First-principles data

DFT-PBEsol gives VPd (P4/nmm) a calculated bandgap energy of 0.00 eV.
r2SCAN+rVV10 predicts that Ca2Bi2O7 (P-1) has a calculated bandgap energy of 1.28 eV.
HLE17 predicts that Ag2Pb2BrCl5 (Cm) has a calculated bandgap energy of 3.77 eV.
DFT-r2SCAN gives SrCaMgS3 (C2/c) a calculated bandgap energy of 3.07 eV.
M05 gives AuRhO2 (R-3m) (at the lattice parameters of AuCoO2) a calculated bandgap energy of 2.55 eV.
DFT (LDA) predicts that TaGeSi (P4/mmm) has a calculated bandgap energy of 0.00 eV. In experiments on TaGeSi (phase not stated), the band gap is 0 eV (metallic, no gap).
PBEsol+DMFT predicts that PtRuCuAl (P42/mmc) (at the lattice parameters of PtAgCuAl) has a calculated bandgap energy of 0.00 eV.
optB88-vdW predicts that HfTaNbC2 (Imm2) (ε_biax = -2% in the (001) plane) has a calculated bandgap energy of 0.00 eV.
PBEsol+DMFT gives HfRuCoAl (F-43m) a calculated bandgap energy of 0.00 eV.
DFT-HSE06 predicts that CsGaSbH (P3m1) has a calculated bandgap energy of 1.29 eV.
DFT-HSE06 gives SiGeN2O (P1) (ε_biax = -0.75% in the (001) plane) a calculated bandgap energy of 5.24 eV.
DFT-HSE06 predicts that In3AlAs2Sb2 (Cmm2) (+1% uniaxial strain along [010], other dimensions held) has a calculated bandgap energy of 0.44 eV.
WC gives orthorhombic nickel germanide (ε_biax = -2% in the (001) plane) a calculated bandgap energy of 0.00 eV.
DFT (LDA) gives Hg4CdSe2Te3 (Imm2) (ε_biax = +1% in the (010) plane) a calculated bandgap energy of 0.00 eV.
DFT-r2SCAN predicts that WHfTaC3 (Imm2) has a calculated bandgap energy of 0.00 eV.
DFT-HSE06 gives monoclinic RbCN a calculated bandgap energy of 7.02 eV.
HSE06+D3 gives Al2TeS4 (C2/m) (at the lattice parameters of Ga2TeS4) a calculated bandgap energy of 2.57 eV.
HSE12s predicts that InBi (F-43m) has a calculated bandgap energy of 0.00 eV.
DFT-HSE06 gives SrRhIrGe2 (I-4m2) a calculated bandgap energy of 0.00 eV.
DFT-PBEsol gives RuPdGe2 (P4/mmm) a calculated bandgap energy of 0.00 eV.
optB86b-vdW gives Cu2Te2S (C2/m) (ε_biax = -1.5% in the (001) plane) a calculated bandgap energy of 0.00 eV.
DFT-HSE06 predicts that Na2BeGeSe2S2 (C2) has a calculated bandgap energy of 3.47 eV.
DFT-HSE06 gives Ta2Zr2VN5 (P-6m2) (at the lattice parameters of Ta2Nb2VN5) a calculated bandgap energy of 0.00 eV.
HSE03 gives Ga3P2Sb (I-4m2) (ε_biax = +0.8% in the (001) plane) a calculated bandgap energy of 1.03 eV. When Ga3P2Sb (alloy, F-43m) is measured, the band gap is 1.7 eV (film, spectroscopic ellipsometry).